1. Al₃InN₄ (Cmmm): revPBE mean atomic volume 9.8 A^3/atom
2. TaSiC₂ (P6₃mc): DFT (PBEsol) mean atomic volume 12.2 A^3/atom
3. BaSr₂PbO (P4/mmm): DFT (PBE) mean atomic volume 30.0 A^3/atom
4. cubic GaP: DFT (PBEsol) mean atomic volume 20.1 A^3/atom [expt.: volume 20.24 Å³/atom (diffraction)]
5. Co₃Ni₂Si₁₀ (Immm): DFT (PBE) mean atomic volume 12.9 A^3/atom
6. WMoO6 (Pmc21): rVV10 mean atomic volume 12.9 A^3/atom
7. C40 NbSi2 (P6222): PET-OMat-S (machine-learned potential) mean atomic volume 14.8 A^3/atom [expt.: volume 14.60 Å³/atom (diffraction)]
8. Ag₃NbS₄ (P4̄3m): PET-OMAD-S (machine-learned potential) mean atomic volume 26.4 A^3/atom
9. SiC (R3̄m): DFT-LDA mean atomic volume 10.7 A^3/atom [expt.: SiC (R3m): volume 10.36 Å³/atom (diffraction)]
10. AuIn₄ (Ccce): MACE-MPA-0 (machine-learned potential) mean atomic volume 25.7 A^3/atom
11. Ag3PS4 (Pmn21): DFT (r2SCAN) mean atomic volume 21.3 A^3/atom [expt.: volume 21.32 Å³/atom (diffraction)]
12. InGaAl₄B₂P₈ (Pm): PET-OMat-S (machine-learned potential) mean atomic volume 18.9 A^3/atom
13. Al4AsSb3 (P-43m): PET-OMat-S (machine-learned potential) mean atomic volume 28.5 A^3/atom
14. YPtGa (P6̄2m): SevenNet-l3i5 (machine-learned potential) mean atomic volume 20.0 A^3/atom
15. Ag3CrO4Br (P4/nmm): PBEsol+U mean atomic volume 16.1 A^3/atom
16. Co₂Ni₃Si₁₀ (Immm): DFT (r2SCAN) mean atomic volume 12.7 A^3/atom